Calculated properties

* Ca2CrOsO6 in P21/m: r2SCAN average volume per atom 11.1 A^3/atom
* HgS in R3m: PBE average volume per atom 26.3 A^3/atom; vs experimental value: HgS (F-43m): volume = 25.05 Å³/atom (diffraction)
* rhombohedral K4Pt3O8 in R-3m: r2SCAN average volume per atom 13.7 A^3/atom
* monoclinic Cs2K4Fe2O5 in C2/m: PBE average volume per atom 21.9 A^3/atom; vs experimental value: volume = 21.66 Å³/atom (diffraction)
* orthorhombic HgBrCl in Pnma: r2SCAN+D4 average volume per atom 29.8 A^3/atom
* tetragonal CaCoC in P42/mmc: r2SCAN average volume per atom 16.3 A^3/atom
* orthorhombic RbCaHfF7 in Cmcm: r2SCAN average volume per atom 16.2 A^3/atom
* monoclinic Cr(BF4)F in C2: r2SCAN+rVV10 average volume per atom 11.4 A^3/atom
* BPO4 in Pc: HSE06 average volume per atom 10.6 A^3/atom; vs experimental value: BPO4 (P3121): volume = 9.48 Å³/atom (diffraction)
* monoclinic Hg2AuSe2F in C2/m: r2SCAN+D4 average volume per atom 25.0 A^3/atom
* perovskite CaRhO3 in Pnma: r2SCAN average volume per atom 11.3 A^3/atom
* monoclinic TiFe5Si4 in C2/m: r2SCAN average volume per atom 10.6 A^3/atom
* orthorhombic Ni2ZnB in Cmcm: r2SCAN average volume per atom 9.9 A^3/atom
* tetragonal CrTi3N3 in P4/mmm: r2SCAN average volume per atom 10.3 A^3/atom
* cubic Sn3As4 in P-43m: r2SCAN+rVV10 average volume per atom 27.6 A^3/atom
* monoclinic Ca2MnTeO6 in P21/c: r2SCAN+U average volume per atom 12.2 A^3/atom